Simulation summary

According to PBE+U, K2LiCo3F12 [C2/m, monoclinic] has a highest spin moment of any atom of 3.260 Bohr magnetons. According to r²SCAN+rVV10, ordered InP0.5Sb0.5 [P-4m2, tetragonal] (remark: doubtful: it includes the strain energy of another functional's geometry) has a formation energy from the elements of -0.21 eV atom⁻¹. According to WC, MgAl [R-3m] has an electronic DOS in a window of about ±0.2 eV centered on the Fermi energy of 0.415 states/eV per atom and a mean magnitude of the group velocity on the Fermi surface of 11.80 10⁵ m/s. At the DFT-PBE level, Zr2N2O [P21/m] (+3% biaxial strain in the (001) plane, other dimensions held) shows a mean distance to the closest neighbouring atom of 2.122 Å, a shortest Zr–neighbor distance in the first coordination shell of 2.044 Å and a maximum distance from Zr to its first-shell neighbors of 2.479 Å. According to LAK, spinel Mg2VO4 (spins alternating (001) planes) has a magnetic moment per atom of 0.00 μB/atom. At the MACE-MPA-0 (machine-learned potential) level, cubic perovskite lead metastannate [Pm-3m, cubic] shows a K_0 of 148 GPa. As measured, KLuS2 (R-3m) has a volume of 24.61 Å³/atom (301 K, diffraction). At the PBEsol+D3(BJ) level, potassium lutetium sulfide (KLuS2) [R-3m, rhombohedral] shows a volume of 22.9 A^3/atom. According to HSE06@PBE, ordered InGa0.5Al0.5O3 [Cm, monoclinic] has a theoretical direct band gap of 3.619 eV. At the DFT-PBE level, a two-dimensional structure of Sb3ScSe2Te4 shows a harmonic average of the effective mass of holes over crystal directions of 0.860 m_e. According to WC, Hf2TiC3 [P-3m1] has an electronic DOS in a window of about ±0.2 eV centered on the Fermi energy of 0.146 states/eV per atom. According to DFT-PBEsol, ordered Mg0.2Zn0.8O [R3m, rhombohedral] (-1% biaxial strain in the (10-10) plane) has a lattice parameter c of 39.00 Å, a density of 5.173 g/cm³, a mean distance to the closest neighbouring atom of 1.966 Å, a shortest Zn–neighbor distance in the first coordination shell of 1.966 Å, a maximum distance from Zn to its first-shell neighbors of 1.976 Å and an ε_zz (z normal to the (10-10) plane) of 1.111 %. Experimentally, unstrained LiZnAs (F-43m) has a band gap of 1.51 eV (300 K, optical absorption edge). At the B3PW91 level, lithium zinc arsenide (LiZnAs) [F-43m, cubic] (on the lattice of LiZnP) shows a theoretical direct band gap of 2.219 eV.